Computed values

Formula, Symmetry, System, Method, Remark, Result, expt.
SrCa3Sb4S8F4, No. 1, -, DFT (r2SCAN), -, r2SCAN high-frequency relative permittivity 7.17, -
CuNbO3F, No. 2, -, r2SCAN+U, -, shear modulus G 45 GPa; Young's modulus (Y) 117 GPa, -
Rb2Pt3S4, No. 69, -, DFT (r2SCAN), -, cell volume per atom 25.4 Å³/atom, volume 25.59 Å³/atom (diffraction)
Ag2BiNi2V2O8(AsO4), No. 9, -, r2SCAN+U, -, shear modulus G 34 GPa; Young's modulus (Y) 91 GPa, -
Mo2SiSe2S4, No. 164, temperature: 300, r2SCAN+rVV10, -, lattice contribution to the c-axis thermal conductivity at 300 K from Boltzmann transport theory at the r2SCAN level 1.06 W/m·K, -
BaPt5Si, P4/mmm, -, DFT-PBEsol, -, cell volume per atom 17.4 Å³/atom, -
LaNb3O6, No. 182, -, hybrid DFT (HSE06), -, cell volume per atom 13.4 Å³/atom, -
Si3As4O12, No. 1, -, DFT (r2SCAN), -, magnetization M 0.00 μB/atom, -
In2TiS5, No. 2, -, hybrid DFT (HSE06), -, calculated smallest valence-to-conduction band separation at the same k-point 1.60 eV, -
Ba2Os3Si5, No. 72, -, DFT (r2SCAN), -, magnetization M 0.00 μB/atom, -
TlSbTe2, No. 14, -, r2SCAN+rVV10, -, magnetization M 0.00 μB/atom, -
Sc2BiSe, No. 194, -, DFT (r2SCAN), -, bulk modulus K 73 GPa, -
TiNbRu4Ga2, No. 123, -, DFT-PBEsol, -, formation energy -0.56 eV/atom, -
NaNi6O12, No. 162, -, DFT (r2SCAN), -, formation energy -1.02 eV/atom, -
Al2SbTe, No. 123, -, DFT (r2SCAN), -, bulk modulus K 64 GPa, -
Ti2GaN, No. 194, (10-10) facet, DFT (r2SCAN), -, γ_surf 1.76 J/m², -
Ca3Sc4O8, Cmcm, (130) surface, DFT (r2SCAN), -, γ_surf 0.96 J/m², -
CuMgO2, No. 67, -, hybrid DFT (HSE06), without scattering by spins, "BTE-calculated a-axis lattice thermal conductivity κ_L at T = 300 K at the HSE06 level 17.02 W/m·K; phononic thermal conductivity κ_ph parallel to the crystallographic b axis at 300 K from the BTE at the HSE06 level 18.51 W/m·K; lattice thermal cond. κ_latt ∥ c (T = 300 K, HSE06, Boltzmann eq.) 16.88 W/m·K; orientation-averaged phonon thermal conductivity at 300 K excluding phonon-isotope scattering (BTE with the HSE06 hybrid functional) 17.95 W/m·K; largest eigenvalue of the κ_l tensor at 300 K (HSE06 + BTE) 18.51 W/m·K", -
Na4Pd2O, No. 15, (061) facet, DFT-PBEsol, -, γ_surf 0.27 J/m², -
Sc2Si4O11, No. 15, -, hybrid DFT (HSE06), -, calculated VBM–CBM gap 6.80 eV, -
La2Ni2O7, Fd-3m, -, r2SCAN+U, -, formation energy -2.00 eV/atom, -
KZn12Al, Fm-3c, -, DFT (r2SCAN), -, magnetization M 0.00 μB/atom, -
chalcopyrite AgInTe2, -, "temperature: 600, bands: hse06, carriers: electrons, doping: 19", perturbation theory (r2SCAN), -, electronic dielectric constant supplied to AMSET 9.7, -
Sr2CeO4, Pbam, (101) surface, DFT (r2SCAN), -, γ_surf 0.94 J/m², -
AgCdZnAlTe4, No. 82, carriers: electrons, "full matrix elements in PBEsol, on HSE06's bands", -, μ_e from full e–ph matrix elements 1100 cm² V⁻¹ s⁻¹, -
Ti2Nb2W3Si4N13, P3m1, -, DFT-PBEsol, -, formation energy -1.19 eV/atom, -
Ag2HgSiTe4, No. 121, -, hybrid DFT (HSE06), -, calculated VBM–CBM gap 0.68 eV, -
Mg3Ta3W2Au4, No. 123, -, DFT (r2SCAN), -, formation energy -0.33 eV/atom, -
wurtzite BeTe, -, -, "r2SCAN, Reuss's bound at 300 K", -, bulk modulus in the Reuss approximation at T = 300 K from the r2SCAN meta-GGA 56.7 GPa, BeTe (F-43m): bulk modulus 66.8 GPa
ordered Ga0.25Al0.75As, No. 186, -, hybrid DFT (HSE06), -, "minimum vertical separation between the two lowest conduction bands near the CBM (HSE06, up to 5 eV) 0.01 eV; limited electron density-of-states effective mass (HSE06) 0.15 m_0", -
RuVO4, No. 7, -, DFT (r2SCAN), -, shear modulus G 98 GPa; Young's modulus (Y) 257 GPa, -
W5Mo, Cmmm, -, r2SCAN+rVV10, -, formation energy 0.00 eV/atom, -